Calculated properties

PBEsol run on galena (PbS) finished: Poisson's ratio (Voigt–Reuss–Hill average) = 0.268, polycrystalline longitudinal sound velocity = 3.677 km/s, vt (polycrystal) = 2.071 km/s, Debye temperature from elastic wave velocities = 232.6 K [measured: Poisson's ratio 0.28 (300 K, ultrasonic pulse-echo), longitudinal speed of sound 3460 m/s (NaCl type), transverse speed of sound 1910 m/s, or 1.91 km/s (NaCl type), Debye temperature 227 K (200 K, calorimetric)]
PBEsol run on Mg2ZnO3 (P-3m1), +1% biaxial strain in the (0001) plane finished: lattice strain perpendicular to the (0001) planes = -0.793 %
LDA run on LuNbO2Se2 (P-4m2), at 2 GPa finished: change in cell volume = -3.025 %
PBE run on Hf3WO8 (Amm2) finished: formation energy from the elements = -2.94 eV/atom
MACE-MPA-0 (machine-learned potential) run on TaNb2C3 (Immm) finished: lowest ω_opt(Γ) (< 0 if imaginary) = 117.5 cm-1
PBEsol run on MnCo3PbGa3 (R3), +1% biaxial strain in the (0001) plane finished: average volume per atom = 14.0 Å³ per atom
Stillinger-Weber (force field) run on zinc-blende CdS (F-43m), +1.5% biaxial strain in the (111) plane, other dimensions held finished: strain-induced change in total energy = 5.213 meV/atom, average in-plane stress (tensile positive) = 2.182 GPa
LDA run on NaMnO2 (P-1), -3.6% biaxial strain in the (001) plane finished: highest spin moment of any atom = 3.672 μB [measured: unstrained NaMnO2 (P-1): ordered moment 2.92 μB (for Mn, neutron powder diffraction)]
LDA (VWN) run on CoAl (R-3m), -1% biaxial strain in the (0001) plane finished: magnetic moment = 0.00 μ_B/atom
r2SCAN+rVV10 run on HfTiNb2N4 (P2/m) finished: computed electronic band gap = 0.00 eV
PBE+U run on Ca4ScV2O9 (Fmm2) finished: formation energy from the elements = -3.09 eV/atom
LDA run on ordered Sc0.25Al0.75N (Pm-3m) finished: directionally averaged hole effective mass (harmonic mean) = 0.424 m₀
PBEsol run on Ge3Si5 (Cm), +3% uniaxial strain along [100], other dimensions held (remark: doubtful: the gap is so narrow that the bands may be inverted) finished: directionally averaged hole effective mass (harmonic mean) = 0.161 m₀
r2SCAN run on GaBNP (P3m1) finished: computed smallest valence-to-conduction band gap at the same k-point = 0.752 eV
PET-OMAD-S (machine-learned potential) run on HfNb7N8 (Pmmm) finished: Voigt–Reuss–Hill shear modulus = 155.9 GPa, Young's modulus E in the Hill approximation = 400.7 GPa
PBE0@PBE run on BiGaSeTe2, isolated sheet, on the lattice of BiSbSeTe2 finished: E_vac − E_VBM = 6.24 eV
HSE06+D3(BJ) run on W4Se5S3 (Cm) finished: computed smallest valence-to-conduction band gap at the same k-point = 1.841 eV
PBE run on HfSnTe2Se2 (C2) finished: Voigt–Reuss–Hill shear modulus = 4.88 GPa, Young's modulus E in the Hill approximation = 12.16 GPa, Poisson's ratio (Voigt–Reuss–Hill average) = 0.247, polycrystalline longitudinal sound velocity = 1.682 km/s, vt (polycrystal) = 0.975 km/s
PBEsol run on NbWMoC3 (P-6m2), P-6m2 order with 14% unlike pairs finished: mean density of states in a window of roughly ±0.4 eV centred on EF = 0.383 states/eV per atom, energy per atom referenced to the P3m1 atomic arrangement = 2.835 meV/atom
PBE run on ordered Si1.5Sn0.5C (P3m1) finished: length of lattice vector a = 3.512 Å, lattice parameter c = 9.012 Å, ρ_calc = 3.916 g/cm³, avg. NN distance rNN = 1.995 Å, min. Sn–1NN distance = 2.204 Å, longest Sn bond length in the first coordination shell = 2.204 Å
r2SCAN+rVV10 run on InGaNAs (P3m1), +3% uniaxial strain along [0001] finished: mean density of states in a window of roughly ±0.2 eV centred on EF = 0.110 states/eV per atom
PBEsol run on Tl2BiSbTe4 (C2/m) finished: computed smallest valence-to-conduction band gap at the same k-point = 0.229 eV
r2SCAN+rVV10 run on CaPd5 (P6/mmm) finished: C33 = 257.4 GPa, C44 = 56.30 GPa, Poisson's ratio (Voigt–Reuss–Hill average) = 0.314, polycrystalline longitudinal sound velocity = 4.868 km/s, vt (polycrystal) = 2.533 km/s, Debye temperature from elastic wave velocities = 324.1 K
MACE-MPA-0+D3(BJ) (machine-learned potential) run on SnZnO2 (P3m1) finished: formation energy from the elements = -1.31 eV/atom
r2SCAN run on PbSi4C5 (R3m), -2.4% biaxial strain in the (0001) plane finished: directionally averaged hole effective mass (harmonic mean) = 0.580 m₀
PBEsol run on ordered Na0.25Li0.75H (Pmmm) finished: B0 = 34 GPa
HSE06@PBE run on Ga5AlN6 (P3m1), +1.2% biaxial strain in the (0001) plane finished: computed electronic band gap = 3.36 eV
PBEsol run on AlB2N2P (P3m1) (remark: doubtful) finished: directionally averaged hole effective mass (harmonic mean) = 0.371 m₀
LAK run on GaAl2N3 (C222), at 7.5 GPa finished: me* = 0.39 m₀
PBE run on TiPtSi (F-43m) finished: average volume per atom = 17.1 Å³ per atom
PBE run on Ba2TiSnO6 (Pmm2), +2% biaxial strain in the (001) plane, other dimensions held finished: lowest ω_opt(Γ) (< 0 if imaginary) = -284.9 cm-1, average ε∞ = 5.300, zero-frequency electronic refractive index (directional average) = 2.302
r2SCAN run on GaSc5N6 (Amm2), -0.5% biaxial strain in the (001) plane finished: computed electronic band gap = 1.13 eV